| crystal | space group | system | functional | remark | result | observed |
|---|---|---|---|---|---|---|
| ZnNi2O4 | Imma | -0.75% uniaxial strain along [100] | GGA-PBEsol | - | longest O–X distance (X = first-shell neighbor) 1.989 Å; ⟨ε⊥⟩ 0.260 % | - |
| VO2(R) | - | - | GGA-PBE | - | mean density of states in a window of roughly ±0.2 eV centred on EF 0.505 states/eV per atom; DOS spin polarization near EF 99.17 %; largest local magnetic moment (spin contribution) 1.046 μ_B | - |
| PbSnO3 | #38 | (010) biaxial strain, ε = +1.5% | HSE | - | calculated electronic band gap 2.1 eV | unstrained PbSnO3 (Fd-3m): band gap = 2.8 eV (powder, UV-vis diffuse reflectance) |
| MgHg2S2Se | P3m1 | - | GGA-PBEsol | - | density ρ 6.133 g/cc; average distance from each atom to its closest neighbor 2.532 Å; lattice parameter a 4.177 Å; cell length c 10.19 Å; mean Hg-site bond distance (CN = 4) 2.579 Å | - |
| Fe6PtNi | #123 | - | GGA-PBEsol | without LO-TO splitting | highest optical phonon frequency at Γ 299 1/cm | - |
| As2Br2ClI3 | - | nanosheet | PBEsol+D3 | doubtful | ionization potential (IP) 6.1 eV | - |
| CrNbS4 | P-6m2 | - | MS2 | doubtful: it includes the strain energy of another functional's geometry | ΔEf -0.8 eV atom⁻¹ | - |
| Ge2CO6 | #21 | - | GGA-PBEsol | - | lattice parameter a 5.036 Å; b-axis length 8.509 Å; cell length c 5.497 Å; density ρ 3.571 g/cc; average distance from each atom to its closest neighbor 1.541 Å | - |
| ordered Hf0.75Ti0.25N | #221 | - | LAK | - | mean density of states in a window of roughly ±0.2 eV centred on EF 0.379 states/eV per atom | - |
| KO3Br | #160 | (0001) biaxial strain, ε = -1% | GW (G0W0 from PBE) | - | calculated electronic band gap 6.6 eV | - |
| wurtzite AlN | - | - | PET-MAD-S 1.6 (machine-learned potential) | - | ΔEf -1.6 eV atom⁻¹ | formation enthalpy = -318.6 kJ/mol (hexagonal) |
| ordered Ta0.5Nb0.5C | #227 | - | rVV10 | doubtful: it includes the strain energy of another functional's geometry | relative energy E_rel (reference: R-3m ordering) -0.173 meV per atom | - |
| Ag6InSn | P4/mmm | - | MACE-MPA-0 (machine-learned potential) | - | lowest optical-branch frequency at the BZ center (negative for an imaginary mode) 50.10 1/cm | - |
| Sn3Ge4Si5 | #156 | - | PET-OMAD-S (machine-learned potential) | - | lowest optical-branch frequency at the BZ center (negative for an imaginary mode) 25.62 1/cm | - |
| AsNbO4 | #65 | - | SevenNet-0 (machine-learned potential) | without LO-TO splitting | highest optical phonon frequency at Γ 522 1/cm | - |
| TaWSe2Te2 | #156 | (0001) biaxial strain, ε = -0.75% | PBE+D3(BJ) | - | energy relative to the unstrained structure 1.053 meV per atom; average in-plane normal stress (+ tensile, − compressive) -0.949 GPa | - |
| Mo3NbO8 | P2/m | - | r²SCAN | - | calculated electronic band gap 0.0 eV | - |
| Sc2Fe17C3 | R-3m | +2.4% uniaxial strain along [0001] | GGA-PBEsol | - | total magnetic moment per atom 1.4 μB/atom | - |
| TiNbTe4 | #187 | pressurized to 4 GPa | rev-vdW-DF2 | - | mean density of states in a window of roughly ±0.2 eV centred on EF 0.823 states/eV per atom | - |
| Zn5Ga | #187 | - | WC | doubtful: the k-mesh, or the interpolation on it, may be too coarse | mean density of states in a window of roughly ±0.2 eV centred on EF 0.231 states/eV per atom | - |
| NiZnCr3O8 | Cmc21 | - | PBE+U | - | largest local magnetic moment (spin contribution) 2.280 μ_B | - |
| rock-salt InP | - | - | rVV10 | doubtful | average Fermi velocity 7.040 10⁵ m/s | - |
| Pb3SnI8 | P3m1 | - | rev-vdW-DF2 | - | lattice parameter a 4.547 Å; cell length c 28.13 Å; density ρ 5.788 g/cc; average distance from each atom to its closest neighbor 3.238 Å | - |
| HfP2S6 | #43 | - | MACE-MPA-0 (machine-learned potential) | - | ΔEf -0.7 eV atom⁻¹ | - |